DFT results

| Compound | Space group | System | Method | Remark | Computed band gap [eV] | measured |
|---|---|---|---|---|---|---|
| WTa2HfO10 | P4 | using the HfV2WO10 cell parameters | r2SCAN0 | - | 4.26 | - |
| CdCaF2Cl2 | P2/m | - | HSE06+D3(BJ) | doubtful: this method may have relaxed the cell to another structure than the given one | 5.37 | - |
| Ga2Te2BrI | Cm | - | LDA | - | 0.81 | - |
| AlGa3As4 | Pmm2 | - | GGA-PBEsol | - | 0.75 | Ga0.75Al0.25As (alloy, F-43m): band gap 1.81 eV (film, 300 K, direct, reflectivity) |
| CuRhMo2 | P4/mmm | - | r²SCAN | - | 0.00 | - |
| Al2Ga2In3As7 | I-4m2 | - | HISS | - | 1.57 | - |
| Y2GeMoO8 | I-4 | - | r2SCAN-L | - | 2.43 | - |
| Zn2Ti | P-3m1 | using the ScZn2 cell parameters | LDA (VWN) | - | 0.00 | - |
| Ti2Sc2O7 | C2/m | - | evGW0@PBEsol | - | 6.51 | - |
| MoAs | P-6m2 | under uniaxial strain of -3% in the [0001] direction, other dimensions fixed | GGA-PBEsol | - | 0.00 | - |
| Fe5Hf | Cmmm | - | PBEsol+DMFT | - | 0.00 | - |
| Be2LiNaP2 | P-3m1 | - | HSE | - | 2.20 | - |
| H2P2ZrO6 | P-3 | - | HSE06+D3 | doubtful | 6.17 | - |
| Sr2CdPbTe4 | P2/m | - | GW (G0W0@PBEsol) | - | 1.54 | - |
| Hg2SSe | P63mc | - | TASK | doubtful: so small a gap may close between the k-points | 0.09 | - |
| MnNbTa | Ima2 | - | HSE | - | 0.00 | - |
| InCaAsO | P63mc | - | LDA | - | 0.70 | - |
| WPtSn2S3Se5 | Pm | - | HISS+SOC | - | 0.00 | - |
| Cd2Mg3S2Te3 | R3m | - | HSE | - | 1.49 | - |
| MgBi2HfO6 | R3 | - | TPSSh | - | 3.87 | - |
| ZnCu2Cl4 | I-42m | - | HISS+SOC | - | 3.93 | - |
| wurtz-stannite CdAg2SiS4 | - | - | r²SCAN | - | 1.52 | band gap 2.56 eV (powder, diffuse reflectance) |
| wurtzite GaN | P63mc | - | HISS | - | 4.23 | band gap 3.36 eV (hexagonal, 300 K) |
| ZnHf4C2S | P-6m2 | - | HSE | - | 0.00 | - |